Calculated properties

r²SCAN predicts that rhombohedral Co10Ge3O16 [R-3m] has an average volume per atom of 10.1 Å^3/atom. Experiment gives it a volume of 10.18 Å³/atom (295 K, diffraction). r²SCAN predicts that rhombohedral scandium gallium sulfide (ScGa3S6) [R-3] has an average volume per atom of 19.4 Å^3/atom. the study of doping limits (r2SCAN+rVV10, against HSE06's band edges) predicts that Hg2CdTe2Se [Cmc21] has an n-type doping limit below the conduction band minimum of -0.57 eV, a p-type doping limit above the VBM of -0.18 eV and a minimum of the electron and hole doping limits of -0.57 eV. r2SCAN+U predicts that orthorhombic potassium manganese fluoride (K2Mn3F8) [Cmmm] has a maximum local moment m_max of 4.22 μ_B, a saturation magnetization of 0.00 T and an energy of the lowest non-ferromagnetic order relative to the ferromagnetic state of -27 meV per magnetic atom. r2SCANh gives Cd16Be7SnO24 [Pm] a formation energy from the elements of -1.65 eV per atom. r²SCAN predicts that V5Si [Cmmm] has a calculated bandgap energy of 0.00 eV. r²SCAN predicts that the (100) face of orthorhombic magnesium tantalum nitride (Mg2TaN3) [Cmc21] has an IP of 4.90 eV. DD-RSH-CAM with spin-orbit coupling gives tetragonal Ag2AlBS4 [I-4] a calculated bandgap energy of 3.69 eV. r²SCAN gives the (111) surface of Dy2Co2In [Cmmm] a surface energy γ of 1.35 J/m². r²SCAN predicts that the (11-2) face of monoclinic yttrium ruthenium oxide (Y5Ru2O12) [C2/m] has an energy of adsorption of H2O (r²SCAN meta-GGA) of -1.16 eV. r²SCAN gives the (11-2) surface of Cu2CdGeSeS3 [Cm] a surface energy γ of 0.51 J/m². DD-r2SCANH with spin-orbit coupling gives Ba2Bi2O5 [P21/c] a DD-r2SCANH minimum direct gap minus fundamental gap of 0.05 eV. the study of a defect in HSE06 (with r2SCAN's lattice and size correction) predicts that Ga on Zn's site in ZnMoO4 [P-1] has a depth of the defect donor level from the conduction band edge (HSE06 hybrid functional) of 0.81 eV, a HSE06 defect acceptor level above the VBM of 5.24 eV and a HSE06 depth of the defect's deepest level from the nearer band edge of 0.81 eV. r²SCAN gives the (101) surface of PrIrAl6 [P4/mmm] a surface energy γ of 1.35 J/m². r²SCAN gives the (111) surface of HfIr3 [Pm-3m] a surface energy γ of 2.67 J/m². a fit to the RPA's screening (on r2SCAN's bands) predicts that monoclinic indium(III) chloride (InCl3) [C2/m] has a screening parameter μ of 1.25 Å⁻¹.